Computed values

the Sn4Al(0 0 1) surface (space group Ccce, no. 68) (9.9 Å film) was studied in PBEsol, where its density of states within about 0.2 eV of the Fermi energy equals 0.465 states/eV per atom. Within PET-OMAD-S (machine-learned potential), the InNbTi2(1 1 0) surface (space group Fm-3m, no. 225) (4.6 Å film) is found to have a specific surface energy of 1.63 J/m². Within r2SCAN, a sulfur atom occupying a phosphorus lattice site (S(P)) in Pt3YP (space group Pm, no. 6) (1 in 6) is found to have a substitution energy E_sub of 1.33 eV. Within PBEsol, Ag4K4Rb4As3P (space group Cm, no. 8) is found to have a mixing enthalpy with respect to P21/m RbKAgP and P21/m RbKAgAs of 0.575 meV/atom. Within MACE-MPA-0 (machine-learned potential), the A-Gd2O3(0001) surface (5.8 Å film) is found to have a specific surface energy of 0.79 J/m². ZnCu2GeSe3Te (space group Cm, no. 8) was studied in r2SCAN, where its length of lattice vector a equals 8.088 Å, its unit-cell parameter b equals 8.023 Å, its lattice constant c equals 6.959 Å, its ρ equals 5.662 g/cc, its mean NN distance equals 2.430 Å and its mean nearest-neighbour (NN) distance of germanium for a coordination number of 4 equals 2.472 Å. A (100)-cut slab of Ga2ZnPt2 (about 14 Å thick (on the ordered crystal's own axes), with Al for the outermost Ga) was studied in HSE06, where its density of states within about 0.2 eV of the Fermi energy equals 0.243 states/eV per atom. Within PBEsol, a neutral copper monovacancy (V(Cu)) in pyrite-type CuS2 (24-atom cell) (remark: doubtful: the average over energy may be far from the value at the Fermi level itself, and can even change the other way) is found to have a density of states within about 0.4 eV of the Fermi energy of 0.500 states/eV per atom. Within r2SCAN, a neutral tin-on-indium antisite (Sn(In)) (site 1 of 4) in BiSn2In9 (space group P4/mmm, no. 123) (24-atom cell) is found to have a density of states within about 0.4 eV of the Fermi energy of 0.482 states/eV per atom. Within vdW-DF-cx, a (001)-cut slab of ZrSc2Mg2 (about 11 Å thick (on the ordered crystal's own axes), with Li for the outermost Mg) is found to have a WF of 2.35 eV. A phosphorus atom occupying an arsenic lattice site (P(As)) in NpAs (space group Fm-3m, no. 225) (1 in 16) was studied in PBEsol, where its length of lattice vector a equals 5.709 Å, its mean distance between the dopant and its 6 nearest neighbours equals 2.808 Å and its per-atom volume change ΔV/V_0 equals -0.605 %. A neutral Ga interstitial in Sc5Ga2Si (space group Fmmm) (32-atom cell) was studied in r2SCAN, where its density of states within about 0.4 eV of the Fermi energy equals 0.844 states/eV per atom. Cd2Pb6TeSSe6 (space group I4mm, no. 107) was studied in r2SCAN, where its ΔH_f equals -0.60 eV atom⁻¹. the ZrK2F6(0 1 0) surface (space group C2/c, no. 15) (11.4 Å film) was studied in HSE06, where its VBM depth below vacuum equals 8.61 eV. Within LDA, Al3Co2 (space group I4/mmm, no. 139) is found to have a magnetic moment per atom of 0.19 μ_B/atom. Within PBEsol, Na2ScSbSeS3 (space group Pm) is found to have a static dielectric constant of 28.1. Within r2SCAN0, neutral helium in an interstitial position (He(i)) in Ag3SbSe3 (space group R-3, no. 148) (28-atom cell) is found to have a calculated widest band gap in the vicinity of the Fermi level of 1.686 eV and a calculated energy separation between the highest filled and lowest empty states of 1.686 eV. the ilmenite-type MnNaCl3(10-11) surface (21.6 Å film) was studied in HSE06, where its VBM depth below vacuum equals 6.97 eV. TaCo6Al5 (space group Cmmm) was studied in MACE-MPA-0 (machine-learned potential) (remark: without LO-TO splitting), where its highest-frequency Γ mode without LO–TO splitting equals 358 cm^-1. A15 Nb3Sn (space group Pm-3n) was studied in LAK, where its ΔH_f equals -0.21 eV atom⁻¹. Experiment gives NbSn0.3333 (alloy, Pm-3n) a formation enthalpy of -21.59 kJ/mol (298 K, Knudsen effusion mass spectrometry at high temperature). An antimony atom occupying an arsenic lattice site (Sb(As)) in AgRaLiAs2 (space group I-4m2, no. 119) (1 in 10) was studied in SOGGA11, where its density of states within about 0.4 eV of the Fermi energy equals 0.244 states/eV per atom. Within PBEsol, the Mg2BaLi2Si2(10-10) surface (space group R-3m, no. 166) (5.2 Å film) is found to have a density of states within about 0.2 eV of the Fermi energy of 0.394 states/eV per atom. Within PBEsol, V2UO6 (space group P-31m, no. 162) is found to have an atomic volume of 11.2 A^3/atom. Ru3Ta2Ca (space group P4/mmm, no. 123) was studied in AM05, where its calculated E_gap equals 0.00 eV.